{"compound": "Nb2Rh3", "space_group": "I4/mmm", "method": "DFT (PBEsol)", "volume [Å³/atom]": 15}
{"compound": "ZnIn2", "space_group": "Fm-3m", "method": "AM05", "volume [Å³/atom]": 23}
{"compound": "PtPdSi2", "space_group": "P2_1/m", "system": "biaxially strained by -3% in the (100) plane", "method": "DFT (PBEsol)", "volume [Å³/atom]": 14}
{"compound": "In2Tl2Al3Bi7", "space_group": "R3m", "method": "DFT (PBEsol)", "volume [Å³/atom]": 36}
{"compound": "Zr8SiC3", "space_group": "R-3m", "system": "at a pressure of 8 GPa", "method": "r2SCAN meta-GGA", "volume [Å³/atom]": 18}
{"compound": "Ni2AgCu5", "space_group": "Pmm2", "system": "ε_[100] = -1%, uniaxial", "method": "DFT (PBEsol)", "volume [Å³/atom]": 12}
{"compound": "Hf2TiVO8", "space_group": "Pmm2", "system": "-0.8% uniaxial strain along [010]", "method": "PET-OMat-S (machine-learned potential)", "volume [Å³/atom]": 13}
{"compound": "LiHfIrGe", "space_group": "F-43m", "method": "DFT-LDA", "volume [Å³/atom]": 15}
{"compound": "LuOF", "space_group": "R-3m", "method": "SevenNet-0 (machine-learned potential)", "volume [Å³/atom]": 12}
{"compound": "Ga6NSb5", "space_group": "P3m1", "method": "DFT (PBEsol)", "volume [Å³/atom]": 26}
{"compound": "SiO2", "space_group": "Cc", "system": "biaxially strained by +0.75% in the (001) plane", "experimental value": "unstrained SiO2 (Cc): volume 14.74 Å³/atom (diffraction)", "method": "Tersoff (force field)", "volume [Å³/atom]": 16}
{"compound": "MoGe2", "space_group": "P6_222", "system": "biaxially strained by -0.75% in the (0001) plane", "experimental value": "unstrained MoGe2 (Pnma): volume 15.65 Å³/atom (diffraction)", "method": "r2SCAN+D3(BJ)-ATM", "volume [Å³/atom]": 15}
{"compound": "NpSi3", "space_group": "P4/mmm", "system": "biaxially strained by +2.4% in the (001) plane", "method": "OFR2", "volume [Å³/atom]": 16}
{"compound": "montroydite (HgO)", "space_group": "Pnma", "experimental value": "volume 16.07 Å³/atom (diffraction)", "method": "DFT-LDA", "volume [Å³/atom]": 14}
{"compound": "Ca2GeTe4", "space_group": "P2_1/m", "method": "PET-OMat-S (machine-learned potential)", "volume [Å³/atom]": 33}
{"compound": "AuCu2GeTe4", "space_group": "P1", "method": "DFT (PBEsol)", "volume [Å³/atom]": 27}
{"compound": "VCoGe2", "space_group": "P4/nmm", "system": "biaxially strained by +1% in the (001) plane", "method": "DFT (PBEsol)", "volume [Å³/atom]": 13}
{"compound": "C5H3I2N", "space_group": "Fmm2", "system": "ε_[100] = +0.75%, uniaxial", "experimental value": "unstrained C5H3I2N (Fmm2): volume 16.30 Å³/atom (148 K, diffraction)", "method": "rVV10", "volume [Å³/atom]": 16}
{"compound": "Ni4HfSi3", "space_group": "Cmm2", "method": "DFT (PBEsol)", "volume [Å³/atom]": 13}
{"compound": "Ni2Te", "space_group": "Cmcm", "method": "r2SCAN+rVV10", "volume [Å³/atom]": 17}
{"compound": "In3Ag2Co2Sb3", "space_group": "P3m1", "system": "ε_[1-100] = -1.2%, uniaxial", "method": "PET-OMat-S (machine-learned potential)", "volume [Å³/atom]": 22}
{"compound": "KU2Te6", "space_group": "Immm", "system": "ε_[001] = +0.75%, uniaxial", "method": "SevenNet-l3i5 (machine-learned potential)", "volume [Å³/atom]": 35}
{"compound": "Mg3PbH2", "space_group": "Cmcm", "method": "SevenNet-l3i5 (machine-learned potential)", "remark": "doubtful: it relaxed to a cell whose proportions differ from the given one's by over 8%", "volume [Å³/atom]": 17}
{"compound": "Hf3Ti3CoSeS", "space_group": "P-6", "system": "biaxially strained by -0.8% in the (0001) plane", "method": "PET-OMAD-S (machine-learned potential)", "volume [Å³/atom]": 16}